First-principles data

## Ag2Zn3Ga3 (R32)
r²SCAN results
volume: 16.1 Å³/atom

## Si3CS8 (C2, monoclinic)
r²SCAN results
volume: 24.5 Å³/atom

## Fe3Co3Ni2 (Immm)
HSE06 results
volume: 11.6 Å³/atom

## Mg3GaN3 (P63/mmc, hexagonal)
OFR2 results
volume: 13.7 Å³/atom

## CsCl-type yttrium monoantimonide (Pm-3m, cubic)
PET-MAD-S 1.6 (machine-learned potential) results
volume: 27.6 Å³/atom
experimental value: YSb (Fm-3m): volume = 29.28 Å³/atom (diffraction)

## C20H20F6O4PS12 (P-1, triclinic)
BEEF-vdW results
volume: 13.4 Å³/atom
experimental value: volume = 12.20 Å³/atom (293 K, diffraction)

## Ta3W2Mo (Cmmm, orthorhombic), (100) plane strained biaxially by +0.5%
r²SCAN results
volume: 16.8 Å³/atom

## Ta2Zn2C (R-3m)
r²SCAN results
volume: 14.5 Å³/atom

## Ba4AgGaO6 (Cmcm, orthorhombic), pressure: 20 GPa
PET-MAD-S 1.6 (machine-learned potential) results
volume: 15.0 Å³/atom

## YCoZn4 (F-43m, cubic), pressure: 5 GPa
PBEsol results
volume: 14.3 Å³/atom

## Zn4AtI7 (Cm, monoclinic)
r2SCAN+rVV10 results
volume: 32.2 Å³/atom

## As2SSe2 (R-3m, rhombohedral), +2.4% uniaxial deformation along [11-20]
PET-OMat-S+D3(BJ) (machine-learned potential) results
volume: 21.9 Å³/atom

## RuNiPtAl (F-43m, cubic)
PET-OMat-S (machine-learned potential) results
volume: 13.8 Å³/atom

## KNaNpCl6 (Cm, monoclinic)
MACE-MPA-0 (machine-learned potential) results
volume: 34.1 Å³/atom

## SrCrO2 (P4/mmm, tetragonal), (100) plane strained biaxially by +2%
optPBE-vdW results
volume: 14.2 Å³/atom

## CdN3 (P21/c)
HSE06+D3 results
volume: 15.4 Å³/atom

## ordered Zn0.2Mg0.8Se0.2Te0.8 (Imm2, orthorhombic)
PET-OMat-S (machine-learned potential) results
volume: 31.9 Å³/atom

## ReO3-type tungstia
r²SCAN results
volume: 13.8 Å³/atom
experimental value: WO3 (P21/c): volume = 13.22 Å³/atom (diffraction)

## AuBiTe (C2/c, monoclinic)
HSE06 results
volume: 29.5 Å³/atom

## Mo3VS8 (Pmm2)
rVV10 results
volume: 18.3 Å³/atom

## Pt2Si (P-62m)
MACE-MPA-0 (machine-learned potential) results
volume: 14.8 Å³/atom
experimental value: Pt2Si (I4/mmm): volume = 15.49 Å³/atom (diffraction)

## Cs2GaH4F (P4/mmm, tetragonal)
HSE06 results
volume: 20.7 Å³/atom

## UHg2 (P6/mmm), +2.4% biaxial strain in the (0001) plane
MACE-MPA-0 (machine-learned potential) results
volume: 23.9 Å³/atom
experimental value: unstrained UHg2 (P6/mmm): volume = 23.00 Å³/atom (diffraction)

## NbAu2 (P6/mmm, hexagonal), (11-20) plane strained biaxially by -4.5%
r²SCAN results
volume: 16.3 Å³/atom
experimental value: unstrained NbAu2 (P6/mmm): volume = 16.69 Å³/atom (diffraction)

## YbPt5 (P6/mmm)
r²SCAN results
volume: 17.9 Å³/atom

## Ag3Au3In2 (C2, monoclinic), (001) plane strained biaxially by +3%
r²SCAN results
volume: 18.7 Å³/atom

## Ti3Se4Te2 (C2/m)
rev-vdW-DF2 results
volume: 23.3 Å³/atom

## Hf2MnCdC (P4/mmm, tetragonal)
SevenNet-l3i5 (machine-learned potential) results
volume: 16.2 Å³/atom

## Kr (Fm-3m), at 8 GPa
r2SCAN+D3(BJ) results
volume: 28.5 Å³/atom

## Ti5Ag3Ga2 (P3m1, trigonal)
PET-OMat-S (machine-learned potential) results
volume: 17.2 Å³/atom

## W2GePt3 (Cm)
r²SCAN results
volume: 15.2 Å³/atom

## Ru2NiAl (Fm-3m, cubic), (001) plane strained biaxially by -0.5%
optPBE-vdW results
volume: 13.1 Å³/atom